Simulation summary

CsRbLi2S2 (P4mm) | HSE | heat of formation -1.28 eV/atom
NbIrRhPt (Pmmm) | GGA-PBEsol | heat of formation -0.61 eV/atom
BaAl$_2$O$_4$ (C2) | SevenNet-0 (machine-learned potential) | heat of formation -3.10 eV/atom; vs observed: BaAl2O4 (hexagonal, P63): formation enthalpy -2324.2 kJ/mol (298 K)
KTaF6 (R-3m) | HSE (remark: doubtful: it includes the strain energy of another functional's geometry) | heat of formation -3.37 eV/atom
Nb$_2$TiAlC$_2$ (P6$_3$mc) | HSE (remark: doubtful: it includes the strain energy of another functional's geometry) | heat of formation -0.79 eV/atom
LuGa$_3$Al$_2$ (P-3m1) | HSE (remark: doubtful: it includes the strain energy of another functional's geometry) | heat of formation -0.29 eV/atom
TlPbTeBr (R3m) | vdW-DF-cx | heat of formation -0.63 eV/atom
Ga3P3Te4Se2 (P-1) | LDA | heat of formation 0.00 eV/atom
ilmenite CoVO$_3$ (R-3) | r2SCAN+rVV10 | heat of formation -2.07 eV/atom
fergusonite YTaO$_4$ (C2/c) | r2SCAN+D3(BJ)-ATM (remark: doubtful: it includes the strain energy of another functional's geometry) | heat of formation -3.59 eV/atom; vs observed: formation enthalpy -2067 kJ/mol, or -3.571 eV/atom (powder, 298 K, oxide melt solution calorimetry)
AsSeCl (P3m1) | PBEsol+D3 | heat of formation -0.51 eV/atom
Ni$_2$CuAuSn$_8$ (I4/mmm) | PET-OMat-S (machine-learned potential) | heat of formation -0.10 eV/atom
LaScAsTe (R3m) | vdW-DF-C09 | heat of formation -1.49 eV/atom
B$_7$P$_2$As$_3$Sb$_2$ (R3m) | GAM | heat of formation 0.20 eV/atom
Ag3AuTe2 (R32) | PET-OMAD-S+D3(BJ) (machine-learned potential) | heat of formation 0.24 eV/atom
Fr$_2$TlInCl$_6$ (Fm-3m) | PBEsol+D3(BJ)-ATM+SOC | heat of formation -1.58 eV/atom
Hg2CuTi-type Ti$_2$CoGa | MS2 (remark: doubtful: it includes the strain energy of another functional's geometry) | heat of formation -0.32 eV/atom
InGa$_2$PAs$_2$ (Cm) | r²SCAN | heat of formation -0.43 eV/atom
Mg$_2$Zn$_4$S$_3$Te$_3$ (P3m1) | LAK (remark: doubtful: it includes the strain energy of another functional's geometry) | heat of formation -0.92 eV/atom
Ti$_2$MoAu (P4/mmm) | RPA@r2SCAN | heat of formation -0.31 eV/atom
Ti2VCN2 (Cm) | GGA-PBEsol | heat of formation -1.05 eV/atom
La$_2$NiTe (R-3m) | HSE | heat of formation -0.98 eV/atom
Na$_3$AgO$_2$ (Ibam) | GGA-PBEsol | heat of formation -1.04 eV/atom
Ca$_3$MgC$_6$ (Pm) | r²SCAN | heat of formation -0.22 eV/atom